DFT results

## SnTiSSe$_3$ in P3m1
PET-MAD-S 1.6+D3(BJ) (machine-learned potential) results
bulk modulus B$_0$: 39 GPa

## wurtzite ZnTe in P63mc
PW91 results
volume per atom: 29.2 A^3/atom
experimental value: volume 27.59 Å³/atom (diffraction)

## Pb3HfTi2O9 in P4/mmm
HSEsol results
calculated band-gap energy: 2.84 eV

## TiNbO$_4$ in Pca2$_1$, (100) plane strained biaxially by -2.4%
GGA-PBE results
calculated band-gap energy: 0.00 eV

## In4P3Sb in Amm2, +2.4% uniaxial strain along [010], other dimensions held
GGA-PBE results
calculated band-gap energy: 0.00 eV

## ordered In$_{0.5}$Al$_{0.5}$N in P3m1
GGA-PBEsol results
remark: doubtful
static k value: 10.9

## ordered Sn$_{0.75}$Si$_{0.25}$ in P3m1, -3% equibiaxial strain in (0001), other strain components zero
SCAN results
energy relative to the unstrained structure: 24.26 meV per atom
mean in-plane stress σ$_∥$ (positive = tensile): -4.395 GPa

## NaAgClBr in R3m
GGA-PBE results
θ$_D$ from elastic constants: 117.3 K